{"formula": "tetragonal zirconium hafnium oxide (ZrHfO4)", "sg": "I4_1/a, tetragonal", "xc": "N12", "mean atomic volume [Å³ per atom]": 10.9}
{"formula": "orthorhombic magnesium titanium nitride (MgTiN2)", "sg": "Pnma, orthorhombic", "xc": "DFT (PBEsol)", "mean atomic volume [Å³ per atom]": 11.3}
{"formula": "rhombohedral Ga5N2P2Sb", "sg": "R3m, rhombohedral", "xc": "DFT (PBEsol)", "mean atomic volume [Å³ per atom]": 17.9}
{"formula": "In3GaAlAs3Sb2", "sg": "Cm", "xc": "DFT (PBEsol)", "mean atomic volume [Å³ per atom]": 28.3}
{"formula": "Ag3Sb", "sg": "P63/mmc", "xc": "r²SCAN+rVV10", "mean atomic volume [Å³ per atom]": 19.1, "observed": "Ag3Sb (Pmm2): volume 18.93 Å³/atom (diffraction)"}
{"formula": "monoclinic SnGe5Se12", "sg": "C2, monoclinic", "xc": "PET-OMat-S+D3(BJ) (machine-learned potential)", "mean atomic volume [Å³ per atom]": 29.5}
{"formula": "monoclinic Ti3S4Te2", "sg": "C2/m, monoclinic", "xc": "rVV10", "mean atomic volume [Å³ per atom]": 23.6}
{"formula": "orthorhombic Ti5TaCo6 intermetallic", "sg": "Cmmm, orthorhombic", "xc": "EAM (force field)", "mean atomic volume [Å³ per atom]": 14.2}
{"formula": "BiFeO3", "sg": "R-3c", "xc": "MACE-MPA-0 (machine-learned potential)", "mean atomic volume [Å³ per atom]": 12.4, "observed": "BiFeO3 (R3c): volume 12.48 Å³/atom (diffraction)"}
{"formula": "monoclinic FeCoNi2 intermetallic", "sg": "Pm, monoclinic", "xc": "DFT (PBEsol)", "remark": "doubtful: it relaxed to a cell whose proportions differ from the given one's by over 8%", "mean atomic volume [Å³ per atom]": 10.6}
{"formula": "tetragonal Fe8Co2Pd4CuNi", "sg": "I4/mmm, tetragonal", "xc": "MACE-MPA-0 (machine-learned potential)", "mean atomic volume [Å³ per atom]": 12.8}
{"formula": "PdSeS", "sg": "P213", "xc": "MACE-MPA-0 (machine-learned potential)", "mean atomic volume [Å³ per atom]": 19.0}